Calculated properties

La5CuCd4 (P4/mmm) | r2SCAN | calculated bandgap energy: 0.0 eV
Fe3Pt (Pm-3n) | PBE | calculated bandgap energy: 0.0 eV
elpasolite Rb2NaScF6 | HSE06 | calculated bandgap energy: 9.2 eV
CaYO2(NO2) (Cm) | HSE06 | calculated bandgap energy: 3.8 eV
Ti5Rh (C2/m, #12) | PBE | calculated bandgap energy: 0.0 eV
NaTaH6 (P4/nbm, #125) | PBE | calculated bandgap energy: 0.0 eV
Li3BiF6 (P-1, #2) | r2SCAN | calculated bandgap energy: 5.6 eV
CsGaCl4 (I41/amd) | PBE | calculated bandgap energy: 4.4 eV
CsLuBiF7 (Cmcm, #63) | DD-r2SCANH with spin-orbit coupling | calculated bandgap energy: 8.1 eV
Sc2Sb3Te3Br9 (P31m) | HSE06 | calculated bandgap energy: 2.1 eV
KHgP (P-6m2, #187) | HSE06 | calculated bandgap energy: 0.0 eV
Na6Si2O7 (P1, #1) | r2SCAN | calculated bandgap energy: 3.9 eV
(C2H8N)2(Br2)Br2 (C2/m, #12) | HSE06+D3 | calculated bandgap energy: 3.4 eV
Na5AuAs2 (R-3m, #166) | HSE06 | calculated bandgap energy: 0.9 eV
Be3SiO5 (Cmc2_1, #36) | r2SCAN | calculated bandgap energy: 6.6 eV
Ce2AsO2 (P-3m1) | r2SCAN | calculated bandgap energy: 0.0 eV
K3Cr4S8 (R-3m) | PBE | calculated bandgap energy: 0.0 eV
CsSO3F (Ima2) | HSE06 | calculated bandgap energy: 7.2 eV
Mn2O(AsO4) (C2/c, #15) | r2SCAN+U | calculated bandgap energy: 0.6 eV
orthorhombic CsAgCl2 | HSE06 | calculated bandgap energy: 3.8 eV [expt.: band gap 4.17 eV (powder, UV-vis absorption)]
CrSiO2F2 (Cmcm, #63) | HSE06 | calculated bandgap energy: 4.5 eV
SrHgSiS4 (I-4, #82) | HSE06 | calculated bandgap energy: 2.3 eV
CsBaLuI6 (P-31c, #163) | PBE | calculated bandgap energy: 3.9 eV
HfVF8 (Cccm, #66) | HSE06 | calculated bandgap energy: 4.0 eV